DFT results

| Compound | Symmetry | Functional | Remark | Result | expt. |
|---|---|---|---|---|---|
| Dy6 Ir1 O12 | R-3 | r²SCAN | 4f moments left out; the magnetic order is undecided | largest atom-resolved magnetic moment 1.23 μ_B; magnetization 0.14 T; E(lowest non-FM order) − E(FM) -3 meV per magnetic atom | - |
| Sc2Mn3Al | C2 | r²SCAN | - | largest atom-resolved magnetic moment 3.62 μ_B; magnetization 0.00 T; abs((N_↑ − N_↓)/(N_↑ + N_↓)) at E_F 0.00 %; E(lowest non-FM order) − E(FM) -103 meV per magnetic atom | - |
| Co5 Ga6 | Immm | r²SCAN | - | largest atom-resolved magnetic moment 0.80 μ_B; magnetization 0.00 T; abs((N_↑ − N_↓)/(N_↑ + N_↓)) at E_F 0.00 % | - |
| Mn1 O3 Zr1 | R-3 | r2SCAN+U | - | largest atom-resolved magnetic moment 4.23 μ_B; magnetization 0.00 T; E(lowest non-FM order) − E(FM) -11 meV per magnetic atom | - |
| Pr2MnZrO6 | P21/c | r2SCAN+U | 4f moments left out | largest atom-resolved magnetic moment 4.25 μ_B; magnetization 0.00 T; E(lowest non-FM order) − E(FM) -2 meV per magnetic atom | - |
| Fe1 La2 Mn3 Si4 | P-4m2 | r²SCAN | - | largest atom-resolved magnetic moment 3.61 μ_B; magnetization 0.18 T; abs((N_↑ − N_↓)/(N_↑ + N_↓)) at E_F 4 %; E(lowest non-FM order) − E(FM) -105 meV per magnetic atom | - |
| Cu8 Fe2 O21 P4 | C2/m | r2SCAN+U | - | largest atom-resolved magnetic moment 4.01 μ_B; magnetization 0.00 T; E(lowest non-FM order) − E(FM) -38 meV per magnetic atom | - |
| clinopyroxene manganese metagermanate | - | r2SCAN+U | - | largest atom-resolved magnetic moment 4.22 μ_B; magnetization 0.00 T; E(lowest non-FM order) − E(FM) -15 meV per magnetic atom | ordered moment 4.29 μB (for Mn, 4 K, neutron powder diffraction) |
| BiNiIO6 | P-31c | r²SCAN | - | largest atom-resolved magnetic moment 1.64 μ_B; magnetization 0.00 T; E(lowest non-FM order) − E(FM) -4 meV per magnetic atom | - |
| Mo3 O10 Sr4 | I4/mmm | r2SCAN+rVV10 | - | largest atom-resolved magnetic moment 0.83 μ_B; magnetization 0.00 T; abs((N_↑ − N_↓)/(N_↑ + N_↓)) at E_F 0.00 % | - |
| Ba3 Sn2 | P4/mbm | r²SCAN | the magnetic order is undecided | largest atom-resolved magnetic moment 0.08 μ_B; magnetization 0.02 T; abs((N_↑ − N_↓)/(N_↑ + N_↓)) at E_F 31 % | - |
| Co1 V7 | Im-3m | r²SCAN | - | largest atom-resolved magnetic moment 1.05 μ_B; magnetization 0.10 T; abs((N_↑ − N_↓)/(N_↑ + N_↓)) at E_F 38 %; E(lowest non-FM order) − E(FM) 39 meV per magnetic atom | - |